Computed values

With PBEsol, we obtain for rhombohedral NaLiTa2S6 (space group R3) a V/N of 19.8 Å^3/atom.
Calculations on orthorhombic Zn6B2C3O3 (space group Pmm2) with PBE yield a V/N of 11.8 Å^3/atom.
With GFN1-xTB (tight binding), we obtain for Ga2Al2SbPAs2 (space group Aem2) (-4.5% biaxial strain in the (010) plane) a V/N of 22.3 Å^3/atom.
Calculations on SnSi5 (space group P21/m) (-1% biaxial strain in the (001) plane) with r2SCAN+rVV10 yield a V/N of 21.8 Å^3/atom.
With r2SCAN, we obtain for hexagonal Li2AgP (space group P63/mmc) (under 4.5 GPa) a V/N of 14.4 Å^3/atom.
With LDA, we obtain for tetragonal PtAg (space group P4/mmm) a V/N of 15.3 Å^3/atom.
Calculations on rhombohedral Ag3Ni3Sn2 (space group R3m) with PW91 yield a V/N of 16.5 Å^3/atom.
In experiments on unstrained PdSn (Pnma), the volume is 18.74 Å³/atom (diffraction). Calculations on MnP-type PdSn (+2% biaxial strain parallel to (100)) with PET-OMat-S (machine-learned potential) yield a V/N of 20.2 Å^3/atom.
Calculations on monoclinic GaBSb2 (space group C2/m) with r2SCAN yield a V/N of 19.7 Å^3/atom.
With PBE+D3(BJ), we obtain for Sn2SSe3 (space group P-3m1) (P-3m1 order with 12% unlike pairs) a V/N of 24.7 Å^3/atom.
Calculations on orthorhombic MgAl3 (space group Cmmm) (-3% biaxial strain parallel to (001)) with PBE+D4 yield a V/N of 16.7 Å^3/atom.
Calculations on monoclinic LaYNb2O8 (space group C2) with SevenNet-l3i5 (machine-learned potential) yield a V/N of 13.6 Å^3/atom.
Calculations on monoclinic Bi3SbTe6 (space group Pm) (+4.5% biaxial strain parallel to (001)) with GFN1-xTB (tight binding) yield a V/N of 30.9 Å^3/atom.
Calculations on cubic Si5C3 (space group P-43m) (under 2 GPa) with SevenNet-0 (machine-learned potential) yield a V/N of 12.4 Å^3/atom.
In the lab, SiC (F-43m) shows a volume of 10.35 Å³/atom (diffraction). Calculations on 3C-SiC (space group F-43m) with MEAM (force field) yield a V/N of 10.4 Å^3/atom.
Calculations on TaTiS2Se2 (space group C2/m) (-0.75% biaxial strain in the (100) plane) with PBE+D3(BJ) yield a V/N of 19.4 Å^3/atom.
Calculations on B20 CoSi (space group P213) (at 2 GPa) with PBE yield a V/N of 10.8 Å^3/atom.
With PBE, we obtain for tetragonal Y2MnTiO6 (space group P4/mmm) a V/N of 11.4 Å^3/atom.
With PBEsol, we obtain for rhombohedral GaAl6As5Sb2 (space group R3m) (-1.6% biaxial strain parallel to (0001)) a V/N of 24.1 Å^3/atom.
Calculations on MgCdSe2 (space group P3m1) with WC yield a V/N of 27.6 Å^3/atom.
Calculations on orthorhombic BiSbS3 (space group Immm) with PBEsol yield a V/N of 23.7 Å^3/atom.
Calculations on monoclinic Th2N2BrCl (space group P21/m) (+3% biaxial strain parallel to (001)) with r2SCAN yield a V/N of 21.5 Å^3/atom.
With LDA, we obtain for tetragonal BaSrF4 (space group P4/nmm) (+0.5% biaxial strain parallel to (001)) a V/N of 16.7 Å^3/atom.
Calculations on tetragonal TmNi4Al8 (space group I4/mmm) with PBE yield a V/N of 14.3 Å^3/atom.
Calculations on tetragonal HfV2N3 (space group I4/mmm) with MACE-MPA-0 (machine-learned potential) yield a V/N of 10.1 Å^3/atom.
Calculations on K2ZnC2O6 (space group R-3m) with LDA+U yield a V/N of 10.9 Å^3/atom.
With PBEsol, we obtain for Ca3Ru2 (space group P4132) a V/N of 21.3 Å^3/atom.
Calculations on rhombohedral Mn2Ni4InSb (space group R-3m) (+0.5% biaxial strain parallel to (0001)) with PBE yield a V/N of 14.0 Å^3/atom.
Calculations on monoclinic Pt3NiSi4 (space group Pm) (-1% biaxial strain parallel to (001)) with PET-MAD-S 1.6 (machine-learned potential) yield a V/N of 14.2 Å^3/atom.
Calculations on BaRuO2S (space group P4/mmm) with PBEsol yield a V/N of 15.7 Å^3/atom.
Calculations on tetragonal In4AlAs5 (space group I-4m2) (under uniaxial strain of -2.4% in the [100] direction) with r2SCAN yield a V/N of 26.9 Å^3/atom.
Calculations on monoclinic ZrBr4 (space group P2/c) (+3% biaxial strain parallel to (001)) with rev-vdW-DF2 yield a V/N of 34.0 Å^3/atom.